rev-vdW-DF2 gives orthorhombic cadmium tin selenide Cd3Sn5Se8 (space group Fmm2) a cell volume per atom of 27 A^3/atom.

DFT (PBE) predicts that rhombohedral ordered InTe0.5S0.5 (space group R-3m) (under 1 GPa pressure) has a cell volume per atom of 26 A^3/atom.

DFT (PBE) predicts that ZnS (space group F-43m) (at 12 GPa) has a cell volume per atom of 18 A^3/atom. When ZnS (F-43m) at ambient pressure is measured, the volume is 19.78 Å³/atom (diffraction).

DFT (PBE) gives a sheet of AlGa5Se6 (-0.75% biaxial strain in its plane) (remark: doubtful) a VBM depth below vacuum of 5.8 eV.